Simulation summary

Calculations on yttrium bismuth telluride (Y3BiTe2) (C2/m) with MS-B86bl (remark: doubtful: it includes the strain energy of another functional's geometry) yield a heat of formation of -1.3 eV atom⁻¹.
With HSE06, we obtain for hafnium titanium germanide (HfTi2Ge2) (P4/mbm) a near-Fermi-level density of states (DOS, window half-width ≈ 0.4 eV) of 0.537 states/eV per atom.
Calculations on yttrium neptunium hydride (Y3NpH8) (Pm-3m) with r2SCAN (remark: not the ground state; doubtful: the cells may be in different spin or electronic states, so their differences needn't come from the stated change) yield a cell volume per atom of 12 Å³ per atom.
With PBEsol, we obtain for Ag4Zn4In3Ga (P3m1) a ρ_calc of 8.580 g/cm^3, an average distance from each atom to its closest neighbor of 2.752 Å, an a-axis lattice constant of 6.100 Å, a c-axis lattice parameter of 6.648 Å, a mean nearest-neighbour (NN) distance of gallium for a coordination number of 12 of 2.946 Å and a mean nearest-neighbour (NN) distance of indium for a coordination number of 12 of 2.988 Å.
With r2SCAN+SOC, we obtain for Pb replacing Ta (PbTa) in tantalum molybdenum nitride (TaMoN) (P4/nmm) (1 in 8) a near-Fermi-level density of states (DOS, window half-width ≈ 0.4 eV) of 0.306 states/eV per atom.
With r2SCAN, we obtain for a (001)-oriented CrAsSe surface (P213) (6.0 Å film) a maximum site-projected spin moment of 3.236 μ_B.
Calculations on the (100) facet of zirconium iridium phosphide (ZrIrP) (Pnma) (16.2 Å film) with r2SCAN yield a near-Fermi-level density of states (DOS, window half-width ≈ 0.2 eV) of 0.271 states/eV per atom.
With PBEsol, we obtain for the (100) facet of Ta-Cr-Ru compound Ta6CrRu (I4/mmm) (11.2 Å film) a WF of 4.7 eV.
With r2SCAN, we obtain for C replacing B (CB) in strontium platinum boride (SrPt2B) (P3212) (1 in 9) an a-axis lattice constant of 5.634 Å, a c-axis lattice parameter of 7.573 Å, a mean dopant–neighbour distance over the 4 closest atoms of 2.086 Å and a volume change per atom of -0.354 %.
Calculations on the Ir-Cu-Al compound Ir3CuAl4 (P4/mmm) with MACE-MPA-0 (machine-learned potential) yield a modulus of rigidity (Hill average) of 93.11 GPa, a polycrystalline Young's modulus (Hill) of 245.3 GPa, an elastic stiffness constant C11 of 322.7 GPa, an elastic stiffness constant C12 of 169.7 GPa, an elastic stiffness constant C13 of 183.5 GPa and an elastic stiffness constant C33 of 293.2 GPa.
Calculations on the Ca-Pd-Zn compound CaPdZn11 (P-1) with r2SCAN+SOC yield a near-Fermi-level density of states (DOS, window half-width ≈ 0.4 eV) of 0.311 states/eV per atom.
With r2SCAN+D3(BJ), we obtain for S (C2221) (remark: doubtful: it relaxed to a cell whose proportions differ from the given one's by over 8%) a cell volume per atom of 25 Å³ per atom. In experiments on S (Fddd), the volume is 25.76 Å³/atom (298 K, diffraction).
Calculations on the Sr-Ru-Ga compound Sr2RuGa (R3m) with r2SCAN+D3(BJ)-ATM yield a near-Fermi-level density of states (DOS, window half-width ≈ 0.4 eV) of 0.659 states/eV per atom.
Calculations on ordered Cs0.4Li0.6I (C2/m) with HSE12 yield a calculated largest gap near E_F of 5.152 eV and a calculated electronic gap between occupied and empty levels of 5.152 eV.
With r2SCAN, we obtain for Zn replacing Ga (ZnGa) (site 2 of 3) in indium gallium phosphide (InGa6P7) (P1) (1 in 12) (remark: doubtful) a ΔE_sub of 1.0 eV.
With PET-OMat-S (machine-learned potential), we obtain for a neutral Br interstitial in CuMnBr6 (C2/m) (24-atom cell, from the pure elements) (remark: doubtful: it includes the strain energy of another functional's geometry) an E_form of 0.8 eV.